Simulation summary

Crystal & Space group & Case & Theory & Remark & Result & lab value \\
\hline
Ti6Ni7Al16 & Fm-3m & neutral Al vacancy (12-fold site), 29-atom cell, from the pure elements & HSE06 & doubtful: it includes the strain energy of another functional's geometry & E_form 2.4 eV & - \\
tetragonal Be1 N2 O1 Sr3(110) & No. 123 & 5.3 Å thick film & r2SCAN+rVV10 & - & surface energy σ 0.7 J/m^2 & - \\
tetragonal Co2 Pt1 Rh12 & No. 87 & - & PBEsol & - & total magnetic moment per atom 0.3 Bohr magnetons per atom & - \\
monoclinic ordered In0.625Ga0.375As & No. 6 & neutral V_{In} (site 4 of 5), supercell size: 32 atoms, reference: pure elements & r2SCAN & doubtful & E_form 3.7 eV & - \\
hexagonal Ca1 Mg3(10-11) & No. 194 & 7.9 Å thick film & r2SCAN & - & DOS within ~0.2 eV of EF 0.721 states/eV per atom & - \\
wolframite-type gallium niobate(010) & - & 5.6 Å thick film & PBEsol & doubtful: the cells may differ in a second way, such as a distortion that only some of them made, so their differences needn't come from the stated change & electron affinity (EA) 3.9 eV & - \\
trigonal Bi1 Cd1 Cl6 K1 & No. 149 & - & MACE-MPA-0 (machine-learned potential) & - & Voigt–Reuss–Hill shear modulus 5.27 GPa; aggregate Young's modulus Y (VRH) 13.75 GPa; stiffness matrix element C11 28.35 GPa; stiffness matrix element C12 14.80 GPa; stiffness matrix element C13 7.74 GPa; stiffness matrix element C33 9.71 GPa & - \\
Ag3AsS3 & R3c & - & MACE-MPA-0 (machine-learned potential) & - & E_f -0.1 eV per atom & formation enthalpy = -111 kJ/mol (by high-temperature calorimetry) \\
Sr3InO & P63/mmc & (11-20) surface, 10.9 Å film & PBEsol & - & E_vac − EF 3.0 eV & - \\
tetragonal Ag1 Cu1 In8 Ni2 & No. 89 & Au_{Ni} (site 2 of 2), sublattice concentration 1/4 & r2SCAN+rVV10 & - & DOS within ~0.4 eV of EF 0.402 states/eV per atom & - \\
orthorhombic Rh5 V1 & No. 38 & - & SevenNet-0 (machine-learned potential) & - & cell volume per atom 14 Å³ per atom & - \\
orthorhombic Pd2 Sn1 & No. 62 & - & PBEsol & - & DOS within ~0.4 eV of EF 0.352 states/eV per atom & - \\